## AgIn (P2$_{1}$/m)
optB88-vdW results
atomic volume: 21.9 Å^3/atom

## ZrMoSe$_{2}$Te$_{2}$ (P-6m2)
rev-vdW-DF2 results
atomic volume: 24.1 Å^3/atom

## AlMo$_{4}$ (I4/m)
BLYP results
atomic volume: 16.3 Å^3/atom

## defect stannite ZnIn$_{2}$Se$_{4}$
WC results
atomic volume: 26.4 Å^3/atom
observed: ZnIn2Se4 (I-4): volume = 26.60 Å³/atom (diffraction)

## Ca$_{6}$HfSe$_{2}$S$_{6}$ (Fm-3m)
HISS+SOC results
atomic volume: 25.0 Å^3/atom

## Mg$_{6}$GeO$_{8}$ (Fm-3m), (001) plane strained biaxially by -1.5%
rigid-ion Morse (force field) results
atomic volume: 10.0 Å^3/atom

## Na$_{2}$KPdCl$_{5}$F (Cm)
PBEsol results
atomic volume: 23.3 Å^3/atom

## MnTe (F-43m)
TM results
atomic volume: 31.0 Å^3/atom
observed: MnTe (P63/mmc): volume = 26.62 Å³/atom (diffraction)

## rock salt RaSe (Fm-3m)
r2SCAN results
atomic volume: 40.1 Å^3/atom

## Nb$_{5}$Ga (P2/m), -0.75% uniaxial strain parallel to [100]
r2SCAN results
atomic volume: 17.5 Å^3/atom

## Ta$_{2}$Ti (I4/mmm)
r2SCAN results
atomic volume: 17.8 Å^3/atom

## MgLaCuP$_{2}$ (P3m1)
r2SCAN results
atomic volume: 20.6 Å^3/atom